Calculated properties

Task: estimate the HSE06 result for Tl3AsS4 fangite.
Answer: unit-cell edge length a 9.284 angstrom, lattice constant b 11.092 angstrom and lattice parameter c 9.297 angstrom
When Tl3AsS4 (Pnma) is measured, a = 8.894, b = 10.855, c = 9.079 Å (diffraction, on the paper's own axes).